Formula, Symmetry, System, Method, Remark, Calculated energy band gap [eV], expt.
Ag2HgSiTeSe3, Cm, -, DFT-HSE06, -, 0.81, -
CaPdF6, R-3, -, PBE0, -, 5.43, -
two-layer pseudowollastonite (CaSiO3), C2/c, -, DFT-HSE06, -, 6.57, -
BeSn7Nb8O28, C2, NSP calculation, r²SCANh, -, 2.90, -
Pb2Tb2O7, Fd-3m, -, r²SCAN+rVV10, 4f levels left out, 1.50, -
Cs4Au4Se7, Pmc2_1, NSP calculation, DFT-r2SCAN, -, 0.47, -
La3BiO, Pm-3m, -, r²SCAN+rVV10, -, 0.00, -
SrCO2, Imm2, -, DFT-r2SCAN, -, 2.43, -
Ca5In2Sb6, Pbam, -, DFT-HSE06, -, 0.65, band gap 0.64 eV (orthorhombic)
La7InAl7VO24, P1, -, r²SCANh, -, 3.26, -
Sr4GeSiS8, Pmc2_1, -, DFT-HSE06, -, 3.41, -
rocksalt lead polonide, -, -, r²SCAN+rVV10, without spin-orbit coupling, 0.58, -
La2Fe2Si2C, C2/m, -, DFT-r2SCAN, -, 0.00, -
CdBe2S3, Fdd2, -, r²SCAN+rVV10, -, 3.41, -
brannerite CeTi2O6, -, -, HSE06 with spin-orbit coupling, -, 3.62, band gap 2.7 eV
rocksaline MgMoN2, -, -, DFT-HSE06, -, 1.25, -
Sr2CuGaO3S, P4/nmm, -, DD-r²SCANH with spin-orbit coupling, -, 2.70, "band gap 2.43 eV (powder, diffuse reflectance)"
Pd6AgHg5, P2/m, -, DFT-r2SCAN, -, 0.00, -
Na2SiP2, Ibam, start: r²SCAN, GW (G0W0 from r²SCAN), -, 2.04, -
Pr3Si2S8Cl, C2/c, -, DFT-HSE06, 4f levels left out, 3.76, -
Sr24Hf3SiO32, Pm-3m, -, G0W0 with spin-orbit coupling, -, 4.97, -
Rh7Zn, Fm-3m, -, DFT-r2SCAN, -, 0.00, -
NaScSi2O6 pyroxene, -, -, an optimally tuned hybrid, -, 8.94, -
CsSb4O6I, P6/mmm, -, DFT-HSE06, -, 3.29, -